LiTi2N3 (Immm) / r2SCAN, harmonic / lowest optical phonon at Γ (negative if imaginary) by r2SCAN 136 cm⁻¹ / highest phonon at Γ without the LO shift by r2SCAN 691 cm⁻¹ / lowest phonon among the waves that double the cell (negative if imaginary) by r2SCAN 63 cm⁻¹ / most imaginary phonon (negative, or 0 if there is none) by r2SCAN 0 cm⁻¹ / top of the phonon spectrum by r2SCAN 751 cm⁻¹ / mean phonon frequency by r2SCAN 410 cm⁻¹
CoO2 (cobalt(IV) oxide) (No. 205) / r2SCAN, harmonic / lowest optical phonon at Γ (negative if imaginary) by r2SCAN 289 cm⁻¹ / highest phonon at Γ without the LO shift by r2SCAN 673 cm⁻¹ / lowest phonon among the waves that double the cell (negative if imaginary) by r2SCAN 181 cm⁻¹ / most imaginary phonon (negative, or 0 if there is none) by r2SCAN 0 cm⁻¹ / top of the phonon spectrum by r2SCAN 687 cm⁻¹ / mean phonon frequency by r2SCAN 469 cm⁻¹
γ-dinickel orthosilicate / harmonic phonons (r2SCAN, with PBEsol+U's Born charges) / lowest optical phonon at Γ (negative if imaginary) by r2SCAN 170 cm⁻¹ / highest phonon at Γ without the LO shift by r2SCAN 831 cm⁻¹ / lowest phonon among the waves that double the cell (negative if imaginary) by r2SCAN 140 cm⁻¹ / most imaginary phonon (negative, or 0 if there is none) by r2SCAN 0 cm⁻¹ / top of the phonon spectrum by r2SCAN 933 cm⁻¹ / mean phonon frequency by r2SCAN 436 cm⁻¹ [lab value: highest zone-centre phonon 848 cm⁻¹ (Raman)]
MgTe (magnesium telluride) (No. 225), element: Te / r2SCAN+rVV10, harmonic / lowest optical phonon at Γ (negative if imaginary) by r2SCAN 152 cm⁻¹ / highest phonon at Γ without the LO shift by r2SCAN 152 cm⁻¹ / lowest phonon among the waves that double the cell (negative if imaginary) by r2SCAN 51 cm⁻¹ / most imaginary phonon (negative, or 0 if there is none) by r2SCAN 0 cm⁻¹ / top of the phonon spectrum by r2SCAN 286 cm⁻¹ / mean phonon frequency by r2SCAN 132 cm⁻¹ [lab value: MgTe (phase not stated): zone-centre TO phonon 235 cm⁻¹ (300 K, Raman spectroscopy)]
MgHfTiZnAl4 (Pmm2) / r2SCAN, harmonic / lowest optical phonon at Γ (negative if imaginary) by r2SCAN 125 cm⁻¹ / highest phonon at Γ without the LO shift by r2SCAN 349 cm⁻¹ / lowest phonon among the waves that double the cell (negative if imaginary) by r2SCAN 69 cm⁻¹ / most imaginary phonon (negative, or 0 if there is none) by r2SCAN 0 cm⁻¹ / top of the phonon spectrum by r2SCAN 364 cm⁻¹ / mean phonon frequency by r2SCAN 230 cm⁻¹
BS (P-3m1) / r2SCAN+rVV10, harmonic / lowest optical phonon at Γ (negative if imaginary) by r2SCAN 210 cm⁻¹ / highest phonon at Γ without the LO shift by r2SCAN 1045 cm⁻¹ / lowest phonon among the waves that double the cell (negative if imaginary) by r2SCAN 24 cm⁻¹ / most imaginary phonon (negative, or 0 if there is none) by r2SCAN 0 cm⁻¹ / top of the phonon spectrum by r2SCAN 1046 cm⁻¹ / mean phonon frequency by r2SCAN 503 cm⁻¹ [lab value: BS (rhombohedral layered r-BS, R-3m): highest zone-centre phonon 1041 cm⁻¹ (powder, Raman scattering)]
CoMn3N4 (C2/m) / r2SCAN, harmonic / lowest optical phonon at Γ (negative if imaginary) by r2SCAN 177 cm⁻¹ / highest phonon at Γ without the LO shift by r2SCAN 466 cm⁻¹ / lowest phonon among the waves that double the cell (negative if imaginary) by r2SCAN 128 cm⁻¹ / most imaginary phonon (negative, or 0 if there is none) by r2SCAN 0 cm⁻¹ / top of the phonon spectrum by r2SCAN 531 cm⁻¹ / mean phonon frequency by r2SCAN 321 cm⁻¹
Be2SiO4 (I-42d) / r2SCAN, harmonic / lowest optical phonon at Γ (negative if imaginary) by r2SCAN 304 cm⁻¹ / highest phonon at Γ without the LO shift by r2SCAN 951 cm⁻¹ / lowest phonon among the waves that double the cell (negative if imaginary) by r2SCAN 175 cm⁻¹ / most imaginary phonon (negative, or 0 if there is none) by r2SCAN 0 cm⁻¹ / top of the phonon spectrum by r2SCAN 1102 cm⁻¹ / mean phonon frequency by r2SCAN 593 cm⁻¹
KWO3 (Pm-3m) / r2SCAN+rVV10, harmonic / lowest optical phonon at Γ (negative if imaginary) by r2SCAN 198 cm⁻¹ / highest phonon at Γ without the LO shift by r2SCAN 618 cm⁻¹ / lowest phonon among the waves that double the cell (negative if imaginary) by r2SCAN 102 cm⁻¹ / most imaginary phonon (negative, or 0 if there is none) by r2SCAN 0 cm⁻¹ / top of the phonon spectrum by r2SCAN 840 cm⁻¹ / mean phonon frequency by r2SCAN 357 cm⁻¹
Ca7YPd8 (No. 221) / r2SCAN, harmonic / lowest optical phonon at Γ (negative if imaginary) by r2SCAN 41 cm⁻¹ / highest phonon at Γ without the LO shift by r2SCAN 243 cm⁻¹ / lowest phonon among the waves that double the cell (negative if imaginary) by r2SCAN 38 cm⁻¹ / most imaginary phonon (negative, or 0 if there is none) by r2SCAN 0 cm⁻¹ / top of the phonon spectrum by r2SCAN 243 cm⁻¹ / mean phonon frequency by r2SCAN 119 cm⁻¹
Sc2NbB5 (No. 63) / r2SCAN, harmonic / lowest optical phonon at Γ (negative if imaginary) by r2SCAN 130 cm⁻¹ / highest phonon at Γ without the LO shift by r2SCAN 804 cm⁻¹ / lowest phonon among the waves that double the cell (negative if imaginary) by r2SCAN 66 cm⁻¹ / most imaginary phonon (negative, or 0 if there is none) by r2SCAN 0 cm⁻¹ / top of the phonon spectrum by r2SCAN 804 cm⁻¹ / mean phonon frequency by r2SCAN 469 cm⁻¹
2H-gold / r2SCAN, harmonic / lowest optical phonon at Γ (negative if imaginary) by r2SCAN 34 cm⁻¹ / highest phonon at Γ without the LO shift by r2SCAN 134 cm⁻¹ / lowest phonon among the waves that double the cell (negative if imaginary) by r2SCAN 26 cm⁻¹ / most imaginary phonon (negative, or 0 if there is none) by r2SCAN 0 cm⁻¹ / top of the phonon spectrum by r2SCAN 141 cm⁻¹ / mean phonon frequency by r2SCAN 81 cm⁻¹
Ca4TlPb3 (No. 229) / r2SCAN, harmonic / lowest optical phonon at Γ (negative if imaginary) by r2SCAN 36 cm⁻¹ / highest phonon at Γ without the LO shift by r2SCAN 179 cm⁻¹ / lowest phonon among the waves that double the cell (negative if imaginary) by r2SCAN 14 cm⁻¹ / most imaginary phonon (negative, or 0 if there is none) by r2SCAN 0 cm⁻¹ / top of the phonon spectrum by r2SCAN 179 cm⁻¹ / mean phonon frequency by r2SCAN 95 cm⁻¹
LiTe2 (I4/mmm) / r2SCAN+rVV10, harmonic / lowest optical phonon at Γ (negative if imaginary) by r2SCAN 17 cm⁻¹ / highest phonon at Γ without the LO shift by r2SCAN 235 cm⁻¹ / lowest phonon among the waves that double the cell (negative if imaginary) by r2SCAN -11 cm⁻¹ / frequency of the most imaginary phonon by r2SCAN with dispersion forces (negative, or 0 if there is none) -56 cm⁻¹ / top of the phonon spectrum by r2SCAN 267 cm⁻¹
Hf4NbN5 (No. 87) / r2SCAN, harmonic / lowest optical phonon at Γ (negative if imaginary) by r2SCAN 79 cm⁻¹ / highest phonon at Γ without the LO shift by r2SCAN 568 cm⁻¹ / lowest phonon among the waves that double the cell (negative if imaginary) by r2SCAN 68 cm⁻¹ / most imaginary phonon (negative, or 0 if there is none) by r2SCAN -32 cm⁻¹ / top of the phonon spectrum by r2SCAN 577 cm⁻¹
TmRhTe (F-43m), element: Te / r2SCAN+rVV10, harmonic / lowest optical phonon at Γ (negative if imaginary) by r2SCAN 148 cm⁻¹ / highest phonon at Γ without the LO shift by r2SCAN 159 cm⁻¹ / lowest phonon among the waves that double the cell (negative if imaginary) by r2SCAN 80 cm⁻¹ / most imaginary phonon (negative, or 0 if there is none) by r2SCAN 0 cm⁻¹ / top of the phonon spectrum by r2SCAN 184 cm⁻¹ / mean phonon frequency by r2SCAN 129 cm⁻¹
TaB (tantalum monoboride) (No. 141) / r2SCAN, harmonic / lowest optical phonon at Γ (negative if imaginary) by r2SCAN 124 cm⁻¹ / highest phonon at Γ without the LO shift by r2SCAN 602 cm⁻¹ / lowest phonon among the waves that double the cell (negative if imaginary) by r2SCAN 67 cm⁻¹ / most imaginary phonon (negative, or 0 if there is none) by r2SCAN 0 cm⁻¹ / top of the phonon spectrum by r2SCAN 680 cm⁻¹ / mean phonon frequency by r2SCAN 370 cm⁻¹
Na2BaO (No. 139) / r2SCAN, harmonic / lowest optical phonon at Γ (negative if imaginary) by r2SCAN 33 cm⁻¹ / highest phonon at Γ without the LO shift by r2SCAN 302 cm⁻¹ / lowest phonon among the waves that double the cell (negative if imaginary) by r2SCAN 10 cm⁻¹ / most imaginary phonon (negative, or 0 if there is none) by r2SCAN 0 cm⁻¹ / top of the phonon spectrum by r2SCAN 376 cm⁻¹ / mean phonon frequency by r2SCAN 126 cm⁻¹
CaPrNiAlO6 (No. 146), element: Ni / r2SCAN, harmonic / lowest optical phonon at Γ (negative if imaginary) by r2SCAN 67 cm⁻¹ / highest phonon at Γ without the LO shift by r2SCAN 752 cm⁻¹ / lowest phonon among the waves that double the cell (negative if imaginary) by r2SCAN 84 cm⁻¹ / most imaginary phonon (negative, or 0 if there is none) by r2SCAN 0 cm⁻¹ / top of the phonon spectrum by r2SCAN 762 cm⁻¹ / mean phonon frequency by r2SCAN 365 cm⁻¹
B1 tantalum(IV) carbide / r2SCAN, harmonic / lowest optical phonon at Γ (negative if imaginary) by r2SCAN 541 cm⁻¹ / highest phonon at Γ without the LO shift by r2SCAN 541 cm⁻¹ / lowest phonon among the waves that double the cell (negative if imaginary) by r2SCAN 75 cm⁻¹ / most imaginary phonon (negative, or 0 if there is none) by r2SCAN 0 cm⁻¹ / top of the phonon spectrum by r2SCAN 676 cm⁻¹ / mean phonon frequency by r2SCAN 370 cm⁻¹
Re4Al3 (No. 139) / r2SCAN, harmonic / lowest optical phonon at Γ (negative if imaginary) by r2SCAN 92 cm⁻¹ / highest phonon at Γ without the LO shift by r2SCAN 418 cm⁻¹ / lowest phonon among the waves that double the cell (negative if imaginary) by r2SCAN 58 cm⁻¹ / most imaginary phonon (negative, or 0 if there is none) by r2SCAN 0 cm⁻¹ / top of the phonon spectrum by r2SCAN 449 cm⁻¹ / mean phonon frequency by r2SCAN 236 cm⁻¹
TaZn5 (No. 65), element: Zn / r2SCAN, harmonic / lowest optical phonon at Γ (negative if imaginary) by r2SCAN 113 cm⁻¹ / highest phonon at Γ without the LO shift by r2SCAN 216 cm⁻¹ / lowest phonon among the waves that double the cell (negative if imaginary) by r2SCAN 63 cm⁻¹ / most imaginary phonon (negative, or 0 if there is none) by r2SCAN 0 cm⁻¹ / top of the phonon spectrum by r2SCAN 229 cm⁻¹ / mean phonon frequency by r2SCAN 144 cm⁻¹
Rb6Ba2Pd (P-3m1) / r2SCAN+rVV10, harmonic / lowest optical phonon at Γ (negative if imaginary) by r2SCAN 5 cm⁻¹ / highest phonon at Γ without the LO shift by r2SCAN 90 cm⁻¹ / lowest phonon among the waves that double the cell (negative if imaginary) by r2SCAN 2 cm⁻¹ / most imaginary phonon (negative, or 0 if there is none) by r2SCAN 0 cm⁻¹ / top of the phonon spectrum by r2SCAN 92 cm⁻¹ / mean phonon frequency by r2SCAN 45 cm⁻¹
PtGa (No. 62) / r2SCAN, harmonic / lowest optical phonon at Γ (negative if imaginary) by r2SCAN 27 cm⁻¹ / highest phonon at Γ without the LO shift by r2SCAN 222 cm⁻¹ / lowest phonon among the waves that double the cell (negative if imaginary) by r2SCAN 12 cm⁻¹ / most imaginary phonon (negative, or 0 if there is none) by r2SCAN 0 cm⁻¹ / top of the phonon spectrum by r2SCAN 222 cm⁻¹ / mean phonon frequency by r2SCAN 136 cm⁻¹
TlRaO3 (No. 221) / r2SCAN, harmonic / lowest optical phonon at Γ (negative if imaginary) by r2SCAN 86 cm⁻¹ / highest phonon at Γ without the LO shift by r2SCAN 542 cm⁻¹ / lowest phonon among the waves that double the cell (negative if imaginary) by r2SCAN -151 cm⁻¹ / most imaginary phonon (negative, or 0 if there is none) by r2SCAN -151 cm⁻¹ / top of the phonon spectrum by r2SCAN 544 cm⁻¹ / frequency of the octahedra's tilt (negative if imaginary) by r2SCAN 51 cm⁻¹
gamma-lithium metaborate / r2SCAN, harmonic / lowest optical phonon at Γ (negative if imaginary) by r2SCAN 307 cm⁻¹ / highest phonon at Γ without the LO shift by r2SCAN 969 cm⁻¹ / lowest phonon among the waves that double the cell (negative if imaginary) by r2SCAN 158 cm⁻¹ / most imaginary phonon (negative, or 0 if there is none) by r2SCAN 0 cm⁻¹ / top of the phonon spectrum by r2SCAN 1211 cm⁻¹ / mean phonon frequency by r2SCAN 613 cm⁻¹